Simulation summary

Formula	Symmetry	Method	Result	lab value
K3Ag3Sb2	R-3m	DFT-HSE06	computed least direct gap 1.79 eV; density 4.43 g/cm³	-
rock-salt rubidium bromide	-	HSEsol	computed least direct gap 5.40 eV; density 3.43 g/cm³; energy above competing phases -308 meV/atom	band gap 7.2 eV, density 3.35 g/cm³ (face-centred cubic)
ReI2Cl2	Fdd2	DFT-HSE06	computed least direct gap 1.95 eV	-
tetragonal WBeCa₂N₄	I4̄	DFT-HSE06	computed least direct gap 4.12 eV	-
InSeCl	P3m1	DFT-HSE06	computed least direct gap 2.53 eV	-
tetragonal SrBaF₄	I4₁/amd	DFT-HSE06	computed least direct gap 8.92 eV	-
hexagonal BiLuCl₆	P6̄	DFT-HSE06	computed least direct gap 4.47 eV	-
Cs2KAgF6	Fm-3m	DFT-r2SCAN	computed least direct gap 1.54 eV	-
Ca2CrOsO6	P21/c	DFT-r2SCAN	computed least direct gap 1.18 eV	-
trigonal Mn₃SrO₆	P3̄1m	DFT-r2SCAN	computed least direct gap 0.61 eV	-
beta-dimagnesium diphosphate	C2/m	DFT-HSE06	computed least direct gap 7.76 eV	-
RbGaH2	Cmcm	DFT-HSE06	computed least direct gap 1.60 eV; density 3.19 g/cm³; energy above competing phases -34 meV/atom	-